PBE0@PBE gives V<sub>S</sub> (q = 0) (next to 1 Al) in Hf<sub>2</sub>AlRbS<sub>5</sub>O (Cm) (30-atom cell) a calculated widest gap near the Fermi level of 2.303 eV and a calculated gap between filled and empty levels of 2.303 eV.

PET-OMat-S (machine-learned potential) predicts that H<sub>i</sub> (q = 0) in PtHfSi (Pnma) (24-atom cell, from the pure elements) has a defect formation energy of 0.27 eV.

DFT-PBEsol predicts that TiGaSb (Fdd2) has a volume of 17.9 Å³/atom.

rVV10 predicts that Cu<sub>i</sub> (q = 0) in WSeTe (Cm) (24-atom cell) has a largest shift of a host atom of 0.275 Å.

DFT-PBE gives the NiRu(10-10) surface (R-3m) (3.8 Å film) a mean distance to the nearest neighbour of 2.474 Å, a distance between the film's outermost nuclei of 3.023 Å and a shortest distance between two atoms of 2.447 Å.

DFT-PBE predicts that Sr<sub>4</sub>SeS<sub>3</sub> (Pm-3m) has a volume of 28.7 Å³/atom.

rSCAN gives the AlGa(10-10) surface (R-3m) (10.1 Å film) (remark: doubtful) a density of states within about 0.2 eV of the Fermi level of 0.318 states/eV per atom.

HSE06@PBE gives InAlP2 (Cm) a calculated band gap of 2.28 eV. In experiments on Al0.5In0.5P (alloy, F-43m), the smallest direct gap is 2.69 eV (film, 5 K).

DFT-PBE predicts that CdPbCs<sub>2</sub>Br<sub>5</sub>Cl (P4/mmm) has a density of 4.408 g/cm³, a mean distance to the nearest neighbour of 3.063 Å, a lattice constant a of 8.149 Å, a lattice constant c of 5.789 Å, a mean distance from Cl to its 2 nearest neighbours of 2.894 Å and a mean distance from Br to its 2 nearest neighbours of 2.884 Å.

PBE0@PBE predicts that GeC<sub>7</sub> (Amm2) has a calculated band gap of 2.65 eV.

PW91 gives a (001) film of GaN (about 8 Å thick, with Ti for the outermost Ga) a density of states within about 0.2 eV of the Fermi level of 0.413 states/eV per atom.

DFT-PBE gives NiPdSi<sub>2</sub> (Pmn2<sub>1</sub>) a lattice constant a of 3.411 Å, a lattice constant b of 5.430 Å, a lattice constant c of 5.922 Å, a density of 6.699 g/cm³, a mean distance to the nearest neighbour of 2.358 Å and a shortest distance between two atoms of 2.357 Å.

DFT-PBEsol predicts that Ta<sub>2</sub>TiN<sub>3</sub> (I4/mmm) has a volume of 10.2 Å³/atom.

HSE06@PBE gives the w-boron nitride(11-20) surface (P6<sub>3</sub>mc) (6.4 Å film) an electron affinity of 2.29 eV. As measured, BN (cubic, F-43m) has an electron affinity of -0.3 eV.

DFT-PBE gives the Cu<sub>5</sub>Ni<sub>2</sub>(100) surface (C2/m) (4.1 Å film) (remark: doubtful: it includes the strain energy of another functional's geometry) a surface energy of 1.68 J/m2.

PET-MAD-S 1.6 (machine-learned potential) predicts that Se<sub>S</sub> (q = 0) in a sheet of GeSSe (48-atom cell, from the pure elements) has a defect formation energy of 0.16 eV.

DFT-PBEsol gives a two-dimensional structure of Ta<sub>2</sub>PdTe<sub>2</sub>SSe<sub>3</sub> (remark: doubtful: it includes the strain energy of another functional's geometry) an energy of mixing from PdTa2S3Se3 and PdTa2Te3Se3 as such sheets of -8.665 meV/atom.

DFT-r2SCAN predicts that C substituting for P in TiAgZn3P4 (P-43m) (1 in 16) has a substitution energy of 2.86 eV.

DFT-PBE predicts that a two-dimensional structure of Bi<sub>3</sub>YO<sub>4</sub>Cl<sub>4</sub> (remark: doubtful: it includes the strain energy of another functional's geometry) has an energy of mixing from BiOCl and YOCl as such sheets of 9.856 meV/atom.

DFT-PBE predicts that Cd<sub>Sb</sub> in a sheet of ScGe<sub>2</sub>SbSe<sub>5</sub> (1 in 4) has a substitution energy of -0.43 eV.

SevenNet-l3i5 (machine-learned potential) gives Zn<sub>3</sub>MgO<sub>4</sub> (Cm) a volume of 12.4 Å³/atom.

DFT-PBE gives Bi substituting for Si in Ru4Ge3Si (R3) (1 in 4) (remark: doubtful: it includes the strain energy of another functional's geometry) a substitution energy of 3.00 eV.

PBE+D3 predicts that a two-dimensional structure of Sn<sub>3</sub>S<sub>2</sub>Se<sub>4</sub> (R3) (2 layers) (remark: doubtful) has an electron affinity of 5.38 eV.

PET-OMat-S (machine-learned potential) gives the NiPd(100) surface (Pmmn) (5.4 Å film) a surface energy of 1.82 J/m2.